Crystal  Symmetry  Case  Theory  Remark  Result  experiment
Sn₈AgAu₆  R-3, rhombohedral  (0001) surface plane, film thickness 12.5 Å  HISS  -  vacuum work function 4.29 eV  -
AgKSe  P4/nmm, tetragonal  Cd_Ag defect, 1 out of 8  r²SCAN  -  energy of substitution 0.43 eV  -
Y₃LaS₆  P2₁/m, monoclinic  (010) surface plane, film thickness 4.0 Å  r²SCAN  -  computed Eg (direct) 3.080 eV  -
Ni₂MoSi₃  Pmc2₁, orthorhombic  neutral V_Ni defect (next to 3 Mo, 2 Ni and 5 Si), 24-atom simulation cell  MS2  -  DOS near EF (about ±0.4 eV) 0.284 states/eV per atom  -
Au₃Mn  P6₃/mmc, hexagonal  (0001) surface plane, film thickness 9.4 Å  GGA-PBEsol  not the ground state  surface energy γ 1.15 J/m²  -
TiSe  P-6m2  (11-20) surface, 8.4 Å film  HISS  -  computed band gap Eg 0.00 eV  -
CdSe  P42/mnm  (001) surface, 8.6 Å film  LDA  -  E_vac − E_VBM 5.92 eV  CdSe (P63mc): ionisation energy 6.62 eV (photoemission)
CrMoW  P4/nmm, tetragonal  (100) surface plane, film thickness 6.1 Å  GGA-PBEsol  -  computed band gap Eg 0.00 eV  -
Ag₆SrF₈  R-3, rhombohedral  S_F defect (7-fold site), 1 out of 16  HSE  doubtful: the run may have ended in a false, metastable or unconverged electronic or spin state  computed largest eigenvalue gap in the neighborhood of the Fermi level 1.566 eV; computed energy gap between occupied and unoccupied states 0.000 eV; largest on-site spin moment 0.236 μB  -
BaNaBO₃  C2/m, monoclinic  -  WC  -  formation energy per atom -2.75 eV/atom  -
HgBeS₂  Pna2₁, orthorhombic  (100) surface plane, film thickness 6.4 Å  HSE12s  -  computed band gap Eg 3.07 eV  -
GaAuSe₂  P4₂/m, tetragonal  neutral V_Ga defect, relative to the pure elements, supercell of 32 atoms  GGA-PBEsol  -  E_f 3.20 eV  -
InAu₂Hf₂  P4₂/mnm, tetragonal  Pb_In defect, 1 out of 8  HSE  -  DOS near EF (about ±0.4 eV) 0.434 states/eV per atom  -
PtY₂As₂  P6₃mc, hexagonal  -  HSE  -  computed band gap Eg 0.00 eV  -
Sc2BiTe  R-3m  -  MN15-L  -  DOS near EF (about ±0.4 eV) 0.512 states/eV per atom  -
Ta₄Mg₅  I4/mmm, tetragonal  -  PET-OMAD-S (machine-learned potential)  -  cell volume per atom 19.5 Å3/atom  -
Mo₂CaO₄  Cmcm, orthorhombic  neutral V_Mo defect, 42-atom simulation cell  AM05  -  DOS near EF (about ±0.4 eV) 0.376 states/eV per atom  -
LiH2N  -  neutral Li vacancy in a sheet, 48-atom cell, from the pure elements  TM  doubtful: it includes the strain energy of another functional's geometry  E_f 3.00 eV  -
In₂Sb₂Se₃Te₃  C2/m, monoclinic  free-standing 2D crystal, number of layers: 2  rVV10  -  E_vac − E_VBM 5.32 eV  -
GeAsSe  C2/m, monoclinic  free-standing 2D crystal, number of layers: 2  r2SCAN+D3(BJ)  -  electron affinity χ 4.14 eV  -
MnNi3  R-3m  (0001) surface, 16.2 Å film  HSE  -  computed band gap Eg 0.00 eV  bulk MnNi3 (ordered fcc, Pm-3m): band gap 0 eV (metallic, no gap)
Al₂CuPd₆  Fmmm, orthorhombic  -  r2SCAN+D3(BJ)  -  cell volume per atom 13.8 Å3/atom  -
AuPd₃Cr  C2/c, monoclinic  (001) surface plane, film thickness 4.5 Å  GGA-PBEsol  not the ground state  surface energy γ 1.54 J/m²  -
Pt₂La₂SbP  P3m1, trigonal  neutral V_Sb defect, relative to the pure elements, supercell of 24 atoms  optB88-vdW  doubtful: it includes the strain energy of another functional's geometry  E_f 0.57 eV  -
BaHOBr  Pnma, orthorhombic  -  HSE  -  computed band gap Eg 5.69 eV  -
CaCs₂H₄  I4/mmm, tetragonal  -  HSE  -  computed band gap Eg 4.09 eV  -
ordered CdS₀.₆Se₀.₄  Immm, orthorhombic  neutral V_S defect (site 1 of 2), 30-atom simulation cell  GGA-PBEsol  -  DOS near EF (about ±0.4 eV) 0.119 states/eV per atom  -
Pd₂NpGe₂  I4/mmm, tetragonal  (100) surface plane, film thickness 8.2 Å  HISS  -  vacuum work function 4.06 eV  -
NaK₃H₄S₄  P1, triclinic  -  GW (G0W0@HSE06)  -  computed band gap Eg 5.94 eV  -
AlCoNb  Pnma, orthorhombic  (010) surface plane, film thickness 5.8 Å  HSE  -  computed band gap Eg 0.00 eV  -
L12 CrNi3  Pm-3m  -  PET-OMat-S (machine-learned potential)  -  polycrystalline longitudinal sound velocity 6.022 km/s; transverse wave speed cT in a polycrystalline solid 3.375 km/s; elastic Debye temperature θD 501.3 K  -
Zn₅Cd₃S₅Se₃  Cm, monoclinic  Br_Se defect (next to 2 Cd and 2 Zn), 1 out of 6  HSE  -  energy of substitution 1.55 eV  -